Computed values

| Compound | Space group | Case | Functional | Remark | Result | experimental value |
|---|---|---|---|---|---|---|
| PrRuSi | P4/nmm | on the lattice of PrNiSi | r²SCAN | 4f moments left out | net moment 0.0 μB/atom | - |
| trigonal Na2AgF3 | P-3m1 | - | PET-MAD-S 1.6+D3(BJ) (machine-learned potential) | - | energy of formation -2.4 eV/atom | - |
| monoclinic FeNb2S6 | Cm | +0.8% uniaxial strain along [010] | DSH | - | calculated band gap 1.8 eV | - |
| tetragonal magnesium boron nitride | P4/mmm | - | SOGGA11 | - | bulk modulus 116 GPa | - |
| orthorhombic BaPbZr2O6 | Amm2 | - | LDA | - | calculated smallest direct gap 3.272 eV | - |
| 6H-SiC | P63mc | +2.25% shear strain between [1-100] and [11-20] | HSE | - | onset of strong absorption (10 per μm) 5.672 eV; reflectance at 589 nm 18.49 %; refractive index at 589 nm 2.509; extinction coefficient at 589 nm 0.000; refractive index at 193 nm 3.634; extinction coefficient at 193 nm 0.490 | unstrained SiC (6H, P63mc): refractive index 2.7 |
| orthorhombic NiPtAgCuTi4 | Pmm2 | - | SOGGA | - | density of states within about 0.2 eV of the Fermi level 1.127 states/eV per atom; spin polarisation near the Fermi level 0.82 %; largest spin moment on one atom 0.159 μB | - |
| tetragonal NbMoO5 | P4/nmm | - | MACE-MPA-0 (machine-learned potential) | - | lowest optical phonon at the zone centre (negative if imaginary) 59.89 cm⁻¹ | - |
| Cu3BrI2 | Imm2 | - | PET-OMat-S (machine-learned potential) | without LO-TO splitting | top optical phonon 147 cm-1 | - |
| beta-indium monoselenide | - | +1.2% shear strain between [1-100] and [11-20] | GW (G0W0@PBE) | - | calculated smallest direct gap 1.219 eV | InSe (P63/mmc): band gap 1.34 eV (as the energy of the lowest free exciton, at 17 K, by optical absorption, on a single crystal) |
| rhombohedral Ge7Si4C3 | R3m | +2.4% biaxial strain in the (0001) plane | v2-sregTM | - | density of states within about 0.4 eV of the Fermi level 0.075 states/eV per atom | - |
| In2HfBr2I4 | C2/m | -1.5% biaxial strain in the (100) plane | HSE | - | longest distance from Hf to its first shell of neighbours 2.848 Å; strain normal to the (100) plane 1.504 % | - |